Calculated properties

## In₂Ga₅P₇ (space group R3m), (0001) in-plane biaxial strain of -1.5%
PET-OMat-S (machine-learned potential) results
average volume per atom: 21.9 Å³/atom

## Al₆P₂As₃Sb (space group Cm), +1.6% uniaxial deformation along [001]
DFT-PBE results
average volume per atom: 23.8 Å³/atom

## MnPt₆Ni₅ (space group P4/mmm)
PET-OMat-S (machine-learned potential) results
average volume per atom: 13.3 Å³/atom

## CaSrTi₂O₆ (space group Amm2), (001) in-plane biaxial strain of -2%
DFT (LDA) results
average volume per atom: 11.1 Å³/atom

## rutile nickel(II) fluoride (space group P4₂/mnm)
PET-OMat-S (machine-learned potential) results
average volume per atom: 11.5 Å³/atom
measured: volume = 11.11 Å³/atom (diffraction)

## Bi₃AsSe₂S (space group Cm), under 8 GPa
DFT-PBEsol results
average volume per atom: 22.1 Å³/atom

## Janus SnSSe (space group P3m1), +3.6% uniaxial strain along [11-20]
r²SCAN+D3(BJ) results
average volume per atom: 25.0 Å³/atom

## CuInSSe (space group Pmm2), -2.25% uniaxial deformation along [100]
MACE-MPA-0 (machine-learned potential) results
average volume per atom: 23.4 Å³/atom

## TaW₆Mo (space group R3̄m)
PET-OMat-S (machine-learned potential) results
average volume per atom: 16.3 Å³/atom

## MoSeS (molybdenum sulfide selenide) (space group P3̄m1), (0001) in-plane biaxial strain of -1.6%
rev-vdW-DF2 results
average volume per atom: 18.7 Å³/atom

## CdHgO₂ (space group P3m1)
SevenNet-l3i5 (machine-learned potential) results
average volume per atom: 17.8 Å³/atom
measured: CdHgO2 (C2/m): volume = 15.04 Å³/atom (diffraction)

## Ag₅SnPbO₆ (space group P312), -0.75% uniaxial deformation along [112̄0]
DFT-r2SCAN results
average volume per atom: 14.7 Å³/atom

## In₃GaTeSe₃ (space group Cm), +1% uniaxial deformation along [001]
PBE+D3(BJ) results
average volume per atom: 29.5 Å³/atom

## Mg₃N₂O₈ (space group P2₁/c)
PET-OMAD-S (machine-learned potential) results
average volume per atom: 10.5 Å³/atom

## BaLiTeF (space group P4/nmm), (110) in-plane biaxial strain of -0.8%
PET-MAD-S 1.6 (machine-learned potential) results
average volume per atom: 24.5 Å³/atom

## Al (aluminum) (space group I4̄3d)
SevenNet-l3i5 (machine-learned potential) results
average volume per atom: 17.8 Å³/atom
measured: Al (Fm-3m): volume = 16.60 Å³/atom (diffraction)

## Y₄Al₄Ge₃Si (space group Amm2)
PET-MAD-S 1.6 (machine-learned potential) results
average volume per atom: 20.1 Å³/atom

## PbZn₄S₅ (space group I4̄m2)
DFT-PBE results
average volume per atom: 22.7 Å³/atom

## α-Zr₂N₂S, (112̄0) in-plane biaxial strain of +2.4%
PET-OMat-S+D3(BJ) (machine-learned potential) results
average volume per atom: 14.7 Å³/atom
measured: unstrained Zr2N2S (P-3m1): volume = 14.43 Å³/atom (diffraction)

## In₃GaTe₄ (space group I422), (001) in-plane biaxial strain of +4.5%
DFT-PBE results
average volume per atom: 34.3 Å³/atom

## WCuAl₄ (space group Cmme)
DFT-PBEsol results
average volume per atom: 16.2 Å³/atom

## SrCdO₂ (space group P4/mmm)
DFT-PBE results
average volume per atom: 15.6 Å³/atom

## HfZrSe4 (space group Cmmm)
DFT-PBEsol results
average volume per atom: 25.6 Å³/atom

## ScCdInO₄ (space group R3m), under 7.5 GPa
DFT (LDA) results
average volume per atom: 12.8 Å³/atom

## NaGaTe₂ (space group I4/mcm)
DFT (LDA) results
average volume per atom: 26.5 Å³/atom

## Li₈ZrO₆ (space group R3̄)
MACE-MPA-0 (machine-learned potential) results
average volume per atom: 9.2 Å³/atom

## Mg₅Zn₃O₈ (space group R3m), (0001) in-plane biaxial strain of -1.5%
PET-OMAD-S+D3(BJ) (machine-learned potential) results
average volume per atom: 9.1 Å³/atom

## L12 LaPd₃, (001) in-plane biaxial strain of -2%
DFT-PBEsol results
average volume per atom: 17.5 Å³/atom
measured: unstrained LaPd3 (Pm-3m): volume = 18.89 Å³/atom (diffraction)

## rutile manganese(II) fluoride (space group P4₂/mnm), (001) in-plane biaxial strain of +1.2%
MACE-MPA-0 (machine-learned potential) results
remark: not the ground state
average volume per atom: 14.1 Å³/atom
measured: unstrained MnF2 (P42/mnm): volume = 13.11 Å³/atom (diffraction)

## Ge₃C (space group P3m1)
DFT-PBE results
average volume per atom: 17.7 Å³/atom

## cubic Laves phase LuCo2 (space group Fd-3m)
DFT-PBEsol results
average volume per atom: 14.0 Å³/atom
measured: volume = 15.06 Å³/atom (diffraction)

## Sc₆TeSe₅ (space group P3m1)
optB88-vdW results
average volume per atom: 23.6 Å³/atom